Computed values

formula; symmetry; system; lab value; theory; remark; result
Ge5Sn; P3m1, #156; -; -; WC; -; electronic DOS in a window of about ±0.2 eV centered on the Fermi energy 0.056 states/eV per atom
Hf2W3Mn; R-3m, #166; -; -; r2SCAN meta-GGA; without LO-TO splitting; highest-frequency Γ mode without LO–TO splitting 296 cm^-1
HfNb2C; Cmmm, #65; -; -; GGA-PBEsol; -; E_f -0.42 eV/atom
Cd6ZnTe7; R3m, #160; -; -; B3LYP+SOC; -; calculated minimum direct band gap 1.390 eV
CdAlSbSe; R3m, #160; -; -; GGA-PBEsol; -; frequency of the lowest Γ-point optical mode (negative values denote imaginary frequencies) 41.31 cm^-1
BaIrF6; R-3m; -; BaIrF6 (R-3): volume = 14.38 Å³/atom (293 K, diffraction); DFT-LDA; -; average volume per atom 13.3 Å³/atom
FeTaF6; Fm-3m, #225; -1% [001] uniaxial strain; -; r2SCAN meta-GGA; -; "crystallographic density Dx 4.467 g/cc; mean nearest-neighbour (NN) spacing 1.965 Å; minimum first-shell distance around Ta 1.952 Å; longest Ta bond length in the first coordination shell 1.980 Å; mean ε_trans 0.881 %"
YNiAuZn; R3m; -; -; HISS; -; bulk modulus B 93 GPa